Computed values

Measurements on MgZn3Te4 (alloy, F-43m) find a band gap of 2.4 eV (UV-vis-NIR transmittance). TM gives MgZn3Te4 (Pmm2, no. 25) a calculated lowest direct band-gap energy E_dir of 1.670 eV. hybrid DFT (HSE06) gives BaLu2Ag3 (P4/mmm, no. 123) a calculated energy gap of 0.00 eV. DFT (r2SCAN) gives GeSi2 (I41/amd, no. 141) (at 1.5 GPa) (remark: without LO-TO splitting) an ω_max(Γ) of 499 cm-1. As measured, unstrained TiRh3 (Pm-3m) has a band gap of 0 eV (a metal, no gap). DFT-PBEsol gives L12 TiRh3 (+3% uniaxial strain along [111]) a calculated energy gap of 0.00 eV. mBEEF predicts that Mn2Fe4Al3In3 (I4/mmm) has a calculated energy gap of 0.00 eV. r2SCAN-L predicts that Sn2GeSi9 (P3m1) (-1.2% uniaxial strain along [0001]) has a cell volume per atom of 22.2 Å3/atom. GFN1-xTB (tight binding) gives Mo3SSe5 (P3m1, no. 156) (remark: doubtful: it relaxed to a cell whose proportions differ from the given one's by over 8%) a G_VRH of 16.52 GPa, an aggregate Young's modulus Y (VRH) of 42.76 GPa, an elastic stiffness c11 of 67.66 GPa, an elastic stiffness c12 of 11.38 GPa, an elastic stiffness c13 of 19.31 GPa and an elastic stiffness c33 of 78.39 GPa. DFT-PBEsol gives RuIr (P4/mmm, no. 123) a lattice parameter along the a axis of 2.680 Å, a c of 3.804 Å, a ρ of 17.82 g/cm3 and an average nearest-neighbour interatomic distance of 2.680 Å. rVV10 predicts that 1T-TiSe2 (P-3m1, no. 164) (remark: without LO-TO splitting) has an ω_max(Γ) of 282 cm-1. When unstrained SiC (β (cubic, diamond-type), F-43m) is measured, the band gap is 2.2 eV. hybrid DFT (HSE06) predicts that 3C-SiC (-0.5% biaxial strain in the (111) plane) has a calculated energy gap of 2.29 eV. AM05 predicts that RbPCl3F (P1, no. 1) (remark: doubtful) has an electron effective mass of 5.33 m_e. In experiments on H2CdO2 (P-3m1), the refractive index is 1.7 (at 589 nm, along c). DFT-PBEsol gives monoclinic H2CdO2 a min. optical phonon freq. at Γ (imag. as negative) of 72.78 cm-1, an average electronic part of the relative permittivity of 3.650 and a zero-frequency electronic refractive index (directional average) of 1.911.